Calculated properties

| compound | symmetry | system | observed | theory | result |
|---|---|---|---|---|---|
| MnIn$_{4}$CuSe$_{8}$ | #160 | - | - | GGA-PBEsol | net magnetization 0.28 Bohr magnetons per atom |
| CdCu$_{2}$GeSe$_{4}$ | #1 | - | - | GGA-PBEsol | V/N 22.7 A^3/atom |
| Pt$_{3}$Fe$_{8}$Co | #10 | - | - | PET-OMat-S (machine-learned potential) | V/N 12.9 A^3/atom |
| InBiO$_{3}$ | #33 | uniaxial strain ε = +0.8% along [010] | - | GGA-PBEsol | strain energy per atom 0.294 meV/atom; σ (uniaxial, tension positive) 0.985 GPa |
| Ti2MoNi | Fm-3m | - | - | BEEF-vdW | formation enthalpy -0.28 eV per atom |
| Nb$_{3}$TiS$_{4}$Se$_{4}$ | #156 | at p = 3 GPa | - | HSE06+D3(BJ) | density of states N(E) averaged over approximately E$_{F}$ ± 0.4 eV 0.197 states/eV per atom; spin polarization near E$_{F}$ -46.06 %; largest single-site spin moment (m$_{max}$) 0.546 μB |
| CuUAs$_{2}$ | #129 | - | net moment = 0.318 μB/atom (by magnetic measurements, on a single crystal) | LDA | net magnetization 0.51 Bohr magnetons per atom |
| fluorite-type TiH$_{2}$ | - | uniaxial strain ε = -1% along [110] | unstrained TiH2 (Fm-3m): volume = 7.25 Å³/atom (diffraction) | r²SCAN | V/N 7.1 A^3/atom |
| Lu2NiO4 | Fmmm | - | - | GAM | calculated energy gap 0.61 eV |
| Sb$_{2}$SeS$_{2}$ | - | freestanding sheet, in-plane strain: +3%, biaxial | - | r²SCAN | average nearest-neighbor distance 2.523 Å; vertical height h between the lowest and highest atoms 4.971 Å; shortest Sb–X distance (X in the first shell) 2.415 Å; longest Sb bond length in the first coordination shell 3.324 Å |
| Co$_{4}$MoTi$_{3}$ | #166 | - | - | GGA-PBEsol | formation enthalpy -0.25 eV per atom |
| Cu$_{2}$CeLa$_{3}$O$_{8}$ | #38 | at p = 2 GPa | - | GGA-PBEsol | a 5.587 Å; unit-cell parameter b 5.591 Å; c 12.04 Å; theoretical density 7.173 g cm⁻³; average nearest-neighbor distance 2.161 Å; shortest Ce–X distance (X in the first shell) 2.251 Å |